Simulation summary

VRuS4 (space group P21/c), at 5 GPa
functional: LDA
magnetic moment per atom: 0.5 μB per atom

BaFeO₃ (space group P6₃/mmc)
functional: LDA
magnetic moment per atom: 0.4 μB per atom
measured: BaFeO3 (cubic perovskite, Pm-3m): saturation moment per atom 0.7 μB (powder, in a saturating field, magnetisation)

Na₂Cu₂TeO₆ (space group C2/m), +1% uniaxial strain along [001]
functional: PBEsol
magnetic moment per atom: 0.0 μB per atom

Pb₂CuTeO₆ (space group I4/m)
functional: LDA
magnetic moment per atom: 0.0 μB per atom

EuMg₂Bi₂ (space group P3̄m1), +1.6% biaxial strain in the (0001) plane
functional: r²SCAN
magnetic moment per atom: 1.4 μB per atom
measured: unstrained EuMg2Bi2 (trigonal CaAl2Si2-type, P-3m1): saturation moment per atom 1.36 μB (single crystal, 2 K, SQUID magnetometry)

FeNiSn₂ (space group P6/mmm), at 3 GPa
functional: PBEsol
magnetic moment per atom: 0.4 μB per atom

Fe₂InSb (space group P6̄m2)
functional: PBEsol
magnetic moment per atom: 1.0 μB per atom

KV8O13 (space group P1)
functional: PBE+U
magnetic moment per atom: 0.0 μB per atom

SbVAs₂I₂ (space group P6̄m2)
functional: PBE+D3(BJ)
magnetic moment per atom: 0.2 μB per atom

CoMgTi₄O₈ (space group F4̄3m)
functional: AM05
magnetic moment per atom: 0.1 μB per atom

Fe2NiPdB4 (space group Pm)
functional: PBEsol
magnetic moment per atom: 0.0 μB per atom

FeCoGa₂ (space group P4/mmm), -3.6% uniaxial strain along [110]
functional: WC
magnetic moment per atom: 0.1 μB per atom

Sr2FeCuO6 (space group Fm-3m)
functional: revPBE
magnetic moment per atom: 0.3 μB per atom

Fe₆SnGe₂Si₃ (space group P3m1), +2.4% uniaxial strain along [0001]
functional: PBEsol
magnetic moment per atom: 0.6 μB per atom

MgCoO2 (space group R-3m)
functional: HSE03
magnetic moment per atom: 0.8 μB per atom

V₃Te₂Se (space group P6̄m2)
functional: PBE
magnetic moment per atom: 1.0 μB per atom

Fe₄V₄Ge₇ (space group I4/mmm)
functional: PBE
magnetic moment per atom: 0.0 μB per atom

NiAs-type chromium(II) telluride, +5.4% shear strain between [1-100] and [0001]
functional: PBEsol
magnetic moment per atom: 1.9 μB per atom
measured: unstrained CrTe (P63/mmc): saturation moment per atom 1.25 μB

MnFeNi₆ (space group P4/mmm), on the lattice of MnFePd6
functional: LDA
magnetic moment per atom: 1.3 μB per atom

vanadium dioxide fluoride (space group P4/mmm), on the lattice of NbO2F
functional: r²SCAN
magnetic moment per atom: 0.0 μB per atom

NaMgVF₆ (space group P3̄1c)
functional: r²SCAN
magnetic moment per atom: 0.2 μB per atom

CaRuO₂S (space group P4/mmm)
functional: PBE
remark: doubtful
magnetic moment per atom: 0.1 μB per atom

FeCoPtNi (space group Pmmm), +0.75% biaxial strain in the (001) plane
functional: PBE
magnetic moment per atom: 1.4 μB per atom
measured: unstrained Fe0.25Co0.25Ni0.25Pt0.25 (alloy, Fm-3m): saturation moment per atom 1.456 μB (50 K, isothermal magnetization curve)

Ba₅Co₂BiO₁₀ (space group Cm)
functional: PBE+U
magnetic moment per atom: 0.4 μB per atom

CoPd3 (space group Pm-3m)
functional: PBE
magnetic moment per atom: 0.8 μB per atom
measured: CoPd3 (alloy, Fm-3m): saturation moment per atom 0.85 μB (magnetic induction)

Ba₂Mn₃As₂O₂ (space group I4̄m2), -3% uniaxial strain along [110]
functional: PBEsol
magnetic moment per atom: 0.4 μB per atom

LiVP₃O₁₀H (space group C2)
functional: PBE
magnetic moment per atom: 0.1 μB per atom

Fe₂NiPtB₄ (space group Pm), -2% biaxial strain in the (001) plane
functional: PBEsol
magnetic moment per atom: 0.1 μB per atom

GdPd₃B (space group Pm3̄m)
functional: revPBE
magnetic moment per atom: 1.4 μB per atom

La₂NiO₄ (space group Fmmm), +2.4% biaxial strain in the (110) plane, other dimensions held
functional: PBEsol
magnetic moment per atom: 0.0 μB per atom

CuMnS₂ (space group R3̄m)
functional: PBEsol
remark: not the ground state
magnetic moment per atom: 1.0 μB per atom

HfWV2O8 (space group Cmmm), spins alternating (001) planes
functional: PBE
magnetic moment per atom: 0.0 μB per atom